{"formula": "Ag2Cl6GeSn", "sg": "R3, rhombohedral", "xc": "r²SCAN+rVV10+SOC", "remark": "doubtful", "hole effective mass (harmonic mean over directions) [m_e]": 2.380}
{"formula": "B2BaHfO6", "sg": "R-3, rhombohedral", "xc": "r²SCANh", "volume [Å³ per atom]": 12.9, "experiment": "B2BaHfO6 (R3c): volume = 13.00 Å³/atom (295 K, diffraction)"}
{"formula": "HfNNb2", "sg": "P4/nmm, tetragonal", "xc": "GGA-PBEsol", "bulk modulus [GPa]": 210}
{"formula": "B6HfV2", "sg": "P6/mmm, hexagonal", "xc": "HSE12", "remark": "without LO-TO splitting", "highest-frequency Γ mode without LO–TO splitting [cm^-1]": 1024}
{"formula": "Ti3VC2Sn2", "sg": "P3m1", "xc": "r²SCAN+D3(BJ)+SOC", "volume [Å³ per atom]": 14.3}
{"formula": "Au3NbTe4", "sg": "P-43m, cubic", "case": "ε_biax = -2% in the (110) plane", "xc": "SCAN", "calculated electronic band gap [eV]": 1.07}
{"formula": "I6KLaTl2", "sg": "R3, rhombohedral", "xc": "HSE", "calculated minimum vertical band gap [eV]": 3.968}
{"formula": "C4GeSi4Ta", "sg": "Cm, monoclinic", "xc": "PET-OMat-S (machine-learned potential)", "bulk modulus [GPa]": 160}
{"formula": "Zn3Cd2S2Te3", "sg": "Cm", "xc": "GGA-PBEsol", "calculated electronic band gap [eV]": 0.54}
{"formula": "Co2Ta3W", "sg": "Fmm2, orthorhombic", "xc": "HSE", "density of states within about 0.2 eV of the Fermi energy [states/eV per atom]": 0.599, "isotropic shear modulus μ (Hill approximation) [GPa]": 101.8, "E_VRH [GPa]": 270.2, "ν_VRH": 0.327, "longitudinal acoustic velocity (polycrystalline average) [km/s]": 5.022, "transverse acoustic velocity v_T in polycrystalline form [km/s]": 2.544}
{"formula": "Rb2SnCd2Te4", "sg": "C2/m", "xc": "HSE", "calculated minimum vertical band gap [eV]": 1.756}
{"formula": "Li4Sb2Sr", "sg": "R-3m, rhombohedral", "case": "shear strain of +4.5% between the [1-100] and [0001] directions", "xc": "r²SCAN", "calculated electronic band gap [eV]": 0.92}
{"formula": "AgCo2Sn4", "sg": "R-3m, rhombohedral", "xc": "BLYP", "density of states within about 0.2 eV of the Fermi energy [states/eV per atom]": 0.739}
{"formula": "Cd3Sb2", "sg": "P-3m1", "xc": "GGA-PBEsol", "volume [Å³ per atom]": 26.3}
{"formula": "AgCuSn", "sg": "R-3m, rhombohedral", "xc": "PET-MAD-S 1.6 (machine-learned potential)", "volume [Å³ per atom]": 19.3}
{"formula": "Pt4P3N5", "sg": "R3", "xc": "optB86b-vdW", "remark": "doubtful: it includes the strain energy of another functional's geometry", "formation enthalpy [eV per atom]": -0.10}
{"formula": "BaHgBiH", "sg": "P4/nmm", "xc": "mBEEF", "volume [Å³ per atom]": 26.6}
{"formula": "Cu3Mg2S4Te", "sg": "R3m, rhombohedral", "xc": "rVV10", "calculated electronic band gap [eV]": 0.00}
{"formula": "Ba2LaO6Ta", "sg": "R-3, rhombohedral", "xc": "HSE", "calculated minimum vertical band gap [eV]": 5.298}
{"formula": "GeBi4Te7", "sg": "P-3m1", "case": "-3% biaxial strain in the (0001) plane", "xc": "rVV10", "volume [Å³ per atom]": 33.8}
{"formula": "C2LiLuO6", "sg": "R-3, rhombohedral", "xc": "GGA-PBEsol", "wavenumber of the lowest-lying optical phonon at the Brillouin zone centre (negative if imaginary) [cm^-1]": 96.27, "orientationally averaged electronic relative permittivity ε_r,∞": 3.068, "static refractive index n(0) averaged over directions": 1.752, "birefringence Δn (n_e − n_o)": -0.239}
{"formula": "AlLaTe2", "sg": "Pm, monoclinic", "xc": "SCAN0", "calculated electronic band gap [eV]": 1.37}
{"formula": "TiTa2WN4", "sg": "P3m1", "xc": "PET-OMAD-S (machine-learned potential)", "bulk modulus [GPa]": 308}
{"formula": "ClOSr", "sg": "C2/m, monoclinic", "xc": "rVV10", "bulk modulus [GPa]": 42}